Simulation summary

We ran HSE06@PBE on the (11-20) surface of MgZn2Te3 (space group P3m1) (6.5 Å film) and found that its IP is 5.84 eV.
When the (001) surface of CsBSe3 (space group P21/c) (11.8 Å film) is calculated with PBE0@PBE, the IP is 5.65 eV.
We ran DFT-PBEsol on a sheet of HfSe2 and found that its IP is 6.35 eV.
When the (010) ordered Hf0.25Zr0.25Ti0.5O2 surface (space group Imm2) (10.1 Å thick layer) is calculated with SCAN, the IP is 7.44 eV.
When a neutral S vacancy (site 2 of 3) in a sheet of WSSe (supercell size: 27 atoms) is calculated with DFT-PBE (remark: doubtful), the IP is 5.52 eV.
When a 2D form of MoSTe is calculated with hybrid DFT (HSE06) (remark: doubtful), the IP is 6.31 eV.
We ran DFT-PBE on a (110) film of AlP (about 10 Å thick, with N for the outermost P) and found that its IP is 4.71 eV.
When the (11-20) MgScGaO4 surface (space group R3m) (4.9 Å thick layer) is calculated with DFT-PBEsol, the IP is 5.62 eV.
We ran DFT-PBE on the (010) ordered Hf0.5Ti0.5O2 surface (space group P21212) (7.6 Å thick layer) and found that its IP is 6.45 eV.
We ran WC on the (010) Na5LiC6 surface (space group Imm2) (12.1 Å thick layer) and found that its IP is 4.48 eV.
We ran hybrid DFT (HSE06) on a neutral Se vacancy (next to 1 Hf and 2 Zr) in a sheet of Hf2ZrS3Se3 (supercell size: 27 atoms) (remark: doubtful: the k-mesh, or the interpolation on it, may be too coarse) and found that its IP is 5.09 eV.
When the (11-20) PbSnSeTe surface (space group R3m) (6.7 Å thick layer) is calculated with HSE06@PBE, the IP is 4.72 eV.
When a 2D form of Sn5ZnO6 (space group Pmm2) (thickness 1 layer) is calculated with PBE+D3(BJ) (remark: doubtful), the IP is 5.09 eV.
We ran HSE06@PBE on a 2D form of SnSeS (remark: doubtful) and found that its IP is 6.83 eV.
When a 2D form of ordered GaTe0.5Se0.5 (space group R3m) (2-layer) is calculated with PBE+D3(BJ) (remark: doubtful), the IP is 4.83 eV.
When the (0001) β-Sn3N4 surface (space group P63/m) (3.4 Å thick layer) is calculated with DFT-PBEsol, the IP is 6.14 eV. In the lab, Sn3N4 (Fd-3m) shows an ionisation energy of 5.9 eV (film).
When the (11-20) GeSi5 surface (space group P3m1) (film thickness: 3.9 Å, termination: H) is calculated with HSEsol, the IP is 5.56 eV.
We ran DFT (r2SCAN) on the (11-20) ordered InAs0.5Sb0.5 surface (space group P3m1) (6.7 Å thick layer) and found that its IP is 5.21 eV.
We ran WC on the (110) surface of orthorhombic tridymite (SiO2) (space group C2221) (4.3 Å film) and found that its IP is 8.37 eV. In experiments on SiO2 (amorphous), the ionisation energy is 9.4 eV.
We ran PBE+D3(BJ) on a 2D form of β-MgCl2 (space group P-3m1) (thickness 1 layer) and found that its IP is 8.22 eV.
We ran DFT (LDA) on a sheet of WS2 (space group P63/mmc) (1 layer) and found that its IP is 5.67 eV. As measured, WS2 (R3m) has an ionisation energy of 5.74 eV (film, 1 layer).
We ran DFT-PBEsol on the (0001) surface of corundum-type In2O3 (space group R-3c) (7.3 Å film) and found that its IP is 6.74 eV. Experiment gives In2O3 (Ia-3) an ionisation energy of 8.15 eV.
When the (100) surface of Cu3In2AlO6 (space group C2/m) (14.1 Å film) is calculated with PBE+U+D3(BJ), the IP is 5.71 eV.
When a 2D form of ordered In0.5Ga0.5S (space group R3m) (thickness 1 layer) is calculated with PBEsol+D3 (remark: doubtful), the IP is 6.26 eV.